Simulation summary

crystal, space group, case, experiment, method, result
monoclinic Cd₆SSe₂Te₃, No. 12, -, -, PET-OMat-S (machine-learned potential), volume 25.8 Å³/atom
tetragonal Ni₃Cu, No. 139, -1.5% uniaxial strain along [110], -, PBE, lattice constant a 3.521 Å; lattice constant c 7.137 Å; density 8.998 g/cm³; mean distance to the nearest neighbour 2.471 Å; shortest distance from Ni to its first shell of neighbours 2.471 Å; longest distance from Ni to its first shell of neighbours 2.507 Å
γ-MgH₂, No. 60, started as Pbcn, MgH2 (P42/mnm): volume = 10.27 Å³/atom (diffraction), PET-OMat-S (machine-learned potential), volume 10.0 Å³/atom
orthorhombic LaLuNi₂O₆, No. 44, spins alternating (110) planes, -, PBE, volume 11.1 Å³/atom